## tetragonal perovskite strontium hafnate
MACE-MPA-0 (machine-learned potential) results
volume: 13.9 Å³ per atom

## 1T-TiSe2 (P-3m1), sheet, 1 layer
DFT (LDA) results
density of states within about 0.2 eV of the Fermi level: 0.301 states/eV per atom

## ordered Ti$_2$Mo$_{0.5}$W$_{0.5}$NiSi$_4$ (Cm)
DFT-PBEsol results
density: 6.072 g/cm³
mean distance to the nearest neighbour: 2.371 Å
lattice constant a: 9.536 Å
lattice constant b: 7.098 Å
lattice constant c: 7.561 Å
β of the conventional cell: 119.6 °

## trigonal Si<sub>2</sub>GeSn (P3m1), B at the Si position (next to 1 Si and 3 Sn), 1 in 18
DFT-PBE results
substitution energy: 0.47 eV

## zinc selenide (ZnSe), (110) face, 6.1 Å film
PET-OMat-S (machine-learned potential) results
surface energy: 0.33 J/m²
expt.: surface energy = 0.6 J/m² ((110) face, fracture energy, fracture experiments)

## TaNbN2 (Imm2), Hf substituting for Ta, 1 in 9
SevenNet-l3i5 (machine-learned potential) results
substitution energy: -0.81 eV

## orthorhombic RuTiO<sub>4</sub> (010) (Cmmm), 10.0 Å film
DFT (r2SCAN) results
remark: doubtful: it includes the strain energy of another functional's geometry
surface energy: 0.74 J/m²

## InGaP2 (P3m1), (11-20) surface, 8.0 Å film
HSE06@PBE results
calculated band gap: 2.33 eV
expt.: bulk Ga0.5In0.5P (alloy, F-43m): band gap = 1.98 eV

## rhombohedral dimolybdenum nitride (Mo<sub>2</sub>N) (R-3m), (11-20) face, 7.3 Å film
DFT-PBE results
surface energy: 2.71 J/m²

## orthorhombic germanium monosulfide, 2D slab, 1 layer
HSE06@PBE results
calculated smallest direct gap: 2.437 eV
expt.: bulk GeS (Pnma): smallest direct gap = 1.6 eV (single crystal, room-temperature absorption)

## GeBiSbTe4 (R3m), sheet, 1 layer
optB88-vdW results
ionization potential: 5.32 eV

## tetragonal YB<sub>2</sub>C<sub>2</sub> (P4/mbm)
DFT (r2SCAN) results
density of states within about 0.4 eV of the Fermi level: 0.166 states/eV per atom

## trigonal Mg<sub>3</sub>ICl<sub>5</sub> (P31m), 2D slab, 1 layer
DFT (LDA) results
cleavage energy: 0.08 J/m²

## TaNbS2Se2 (C2/m), sheet, 2 layers
DFT-PBE results
work function: 5.00 eV

## Cu2Al3 (R-3m), (10-11) surface, 7.3 Å film
MACE-MPA-0 (machine-learned potential) results
surface energy: 0.97 J/m²

## monoclinic iridium ditelluride (IrTe<sub>2</sub>) (C2/m), (100) face, 10.1 Å film
DFT (r2SCAN) results
work function: 4.88 eV
expt.: IrTe2 (P-3m1): work function = 5.3 eV (single crystal, (001) face, 298 K, photoemission secondary-electron edge)

## monoclinic NaO<sub>4</sub>I (C2/c), F at the O position, 1 in 16
HSE06@PBE results
remark: doubtful
calculated widest gap near the Fermi level: 1.535 eV

## orthorhombic magnesium metasilicate (MgSiO<sub>3</sub>) (Pnma), (001) face, 9.7 Å film
HSE06@PBE results
electron affinity: 2.88 eV

## MoGeSi (I4mm)
DFT-PBEsol results
lowest optical phonon at the zone centre (negative if imaginary): 201.1 cm⁻¹

## monoclinic ZrHfSe<sub>4</sub> (C2/m), 2D slab, 1 layer
WC results
electron affinity: 5.18 eV

## cubic Laves phase V<sub>2</sub>Zr, Ta at the Zr position, 1 in 8
LAK results
remark: doubtful: it includes the strain energy of another functional's geometry
substitution energy: -0.62 eV

## monoclinic In<sub>2</sub>ScYN<sub>4</sub> (P2/m)
DFT (LDA) results
shear modulus (Hill average): 103.6 GPa
Young's modulus (Hill average): 264.2 GPa
Poisson's ratio (Hill average): 0.276
longitudinal speed of sound in a polycrystal: 6.887 km/s
transverse speed of sound in a polycrystal: 3.833 km/s
elastic Debye temperature: 549.7 K

## rhombohedral perovskite AlBiO<sub>3</sub> (11-20), 5.4 Å film
DFT-PBEsol results
calculated band gap: 2.29 eV

## orthorhombic Ni<sub>3</sub>Pd (100) (Pmmn), 6.2 Å film
DFT-PBEsol results
surface energy: 1.98 J/m²

## Sc2AlRu (P4/mmm)
PET-OMat-S (machine-learned potential) results
bulk modulus: 105 GPa

## tetragonal GaBSb<sub>2</sub> (P-4m2), neutral antisite Sb on the Ga sublattice, 64-atom cell
HSE03 results
largest spin moment on one atom: 0.001 μB

## MnP-type palladium monosilicide (100), 11.2 Å film
DFT-PBE results
density of states within about 0.2 eV of the Fermi level: 0.417 states/eV per atom

## Al2InGa9N12 (Cm)
DFT-PBEsol results
hole mass (harmonic mean over directions): 0.451 m_e
energy of mixing from InGa3N4 and AlGa3N4 in the Cm structure: -7.328 meV/atom

## L12 Pt<sub>3</sub>Mn (111) (Pm-3m), 6.7 Å film
DFT-PBEsol results
work function: 5.39 eV

## AgSbTe2 (R-3m)
DFT-PBE results
density of states within about 0.2 eV of the Fermi level: 0.232 states/eV per atom
mean Fermi velocity: 6.265 10⁵ m/s

## α-sodium aluminate (11-20), 5.7 Å film
optB86b-vdW results
calculated smallest direct gap: 3.531 eV

## tetragonal Cr<sub>2</sub>BaAs<sub>2</sub> (101) (I4/mmm), 11.4 Å film
DFT (r2SCAN) results
remark: not the ground state
net magnetic moment: 1.24 μB per atom